First-principles data

## Cu2YMg in P63/mmc, #194
r2SCAN results
mean atomic volume: 18.5 Å3/atom

## NpLi4O5 in I4/m, #87
PBEsol results
K0: 89 GPa

## Mg4CuGa in I422, at 4 GPa
HSE06 results
theoretical E_gap: 0.00 eV

## Y2La2Ge2O in I4/mmm, #139
SevenNet-0 (machine-learned potential) results
mean atomic volume: 24.7 Å3/atom

## AlAg2Ti in P4/mmm, #123
v2-sregTM results
density of states N(E) averaged over approximately EF ± 0.2 eV: 0.546 states/eV per atom
mean Fermi speed: 5.542 10⁵ m/s
highest spin moment of any atom: 0.756 Bohr magnetons

## C42H24N16O2 in P-1
r2SCAN+D3(BJ) results
unit cell dimension a: 6.978 Å
b lattice parameter: 11.19 Å
unit-cell edge length c: 11.33 Å
D_calc: 1.482 g/cm³
mean NN distance: 1.145 Å
measured: a = 7.001, b = 11.197, c = 11.545 Å (single crystal, 200 K, single-crystal X-ray diffraction, on the paper's own axes)

## Li7Cu in C2/m
HSEsol results
remark: doubtful: it includes the strain energy of another functional's geometry
energy relative to the Cmmm phase: -4.30 meV per atom

## Mg2AsN3 in Cmc21, #36
PET-OMat-S (machine-learned potential) results
formation energy per atom: -0.53 eV/atom

## In7NP6 in R3m, #160
MACE-MPA-0 (machine-learned potential) results
K0: 70 GPa

## Pd11Mn3 in C2/m, #12, fixed Mn3Au11 cell
PBEsol results
density of states N(E) averaged over approximately EF ± 0.4 eV: 1.115 states/eV per atom
spin polarization around the Fermi energy: 8.28 %
highest spin moment of any atom: 4.072 Bohr magnetons

## NaAs3O4I2 in Amm2, #38, pressure: 4 GPa
HSE06 results
unit cell dimension a: 5.116 Å
b lattice parameter: 5.145 Å
unit-cell edge length c: 12.41 Å
D_calc: 5.753 g/cm³
mean NN distance: 2.237 Å
min. O–1NN distance: 1.931 Å

## YNiAl4Ga2 in R-3m
PBEsol results
formation energy per atom: -0.37 eV/atom

## C2H4N2S2 in P21/c
HISS+SOC results
theoretical E_gap: 3.59 eV

## VW2S3Se3 in Cm, #8, +1.5% (100) biaxial strain
rev-vdW-DF2 results
theoretical E_gap: 0.00 eV

## PtPd2CoS6 in R-3, #148, fixed CoPd2PtSe6 cell
PBEsol+DMFT results
largest persistent d-electron local moment in the paramagnet: 0.705 Bohr magnetons
largest instantaneous d-electron local moment: 1.582 Bohr magnetons
mass enhancement factor: 1.405

## NiCdO2 in Pmmm, #47, fixed MgNiO2 cell
PBEsol results
magnetization M: 0.00 μB/atom

## AgI3 in R-3m, #166
PET-OMat-S (machine-learned potential) results
C11: 19.67 GPa
C12: 12.15 GPa
C13: 18.24 GPa
C33: 82.92 GPa
C44: 0.02 GPa

## MnMgRb2F6 in P4/mmm, #123, +1% (001) biaxial strain
PBEsol+DMFT results
remark: not the ground state
largest persistent d-electron local moment in the paramagnet: 4.919 Bohr magnetons
largest instantaneous d-electron local moment: 4.927 Bohr magnetons

## LaY4 in Cmmm
HSE06 results
K0: 35 GPa

## SbAlPAs in Cm
r2SCAN results
Sb-site bond length averaged over the 4 nearest neighbours: 2.771 Å

## CrTlO2Cl2 in Pmm2, #25, (001)-layered antiferromagnetic order
rVV10 results
mean atomic volume: 18.6 Å3/atom

## RhMgBa2O6 in Fm-3m, #225
SevenNet-l3i5 (machine-learned potential) results
remark: not the ground state
mean atomic volume: 13.7 Å3/atom

## RhGa in P213, +1% biaxial strain in the (001) plane
PBEsol results
mean atomic volume: 14.0 Å3/atom
measured: unstrained RhGa (Pm-3m): volume 13.55 Å³/atom (diffraction)

## Mo2W2TiTa in I4/mmm, #139
r2SCAN+D3(BJ)-ATM results
mean atomic volume: 15.9 Å3/atom